DFT results

the RPA on formation and cohesion (on r²SCAN's orbitals) gives MgIrF₆ in R3̄ an E_coh (RPA) of 3.93 eV atom⁻¹ and a RPA-calculated E_form of -2.31 eV atom⁻¹.
r2SCAN gives CsGdS₄ in P4/nbm a calculated Eg of 1.47 eV.
r2SCAN gives a (314̄)-oriented surface of gamma-Ti₃O₅ a surface energy σ of 1.22 J m-2.
r²SCAN+U predicts that LiV2O5 in Pmn21 has a total magnetic moment per atom of 0.00 μ_B/atom.
r²SCAN with independent particles and HSE06's gap, at long wavelengths predicts that LiZnP in F-43m (gap: HSE06, wavelength: 589, thickness: 500) has a static refractive index in the independent-particle approximation of 2.90 and an IPA birefringence Δn(0) in the static limit of 0.000.
r²SCAN+U gives Na₆Cu₉(PO₄)₈ in P1̄ a V/N of 11.4 Å³ per atom. In experiments on it, the volume is 11.40 Å³/atom (diffraction).
r²SCAN+rVV10 predicts that Ag₃MoSe₄ in P4̄3m has an E_f of -0.15 eV atom⁻¹.
r2SCAN gives Mn₃Co₄Si in Im3̄m an E_f of -0.28 eV atom⁻¹.
r2SCAN predicts that C15b ZrNi₅ has a shear modulus G of 98 GPa and a Young's modulus E of 252 GPa. When ZrNi5 (F-43m) is measured, the Young's modulus is 250.2 GPa (polycrystal, film, nanoindentation).
r²SCAN+U+rVV10 gives ScVO3 in Pnma a bulk elastic modulus of 207 GPa.
TASK gives LiCuIn₂Se₄ in I4̄ a calculated Eg,dir^TASK − Eg,fund^TASK of 0.00 eV.
HSE06 without dispersion (on r²SCAN+rVV10's structures) predicts that SbSiTe₃ in R3̄ (scheme: MBD-FI, parts: layers) has an exfoliation energy E_exf at the HSE06 level with no vdW term of 0.2 meV/Å^2.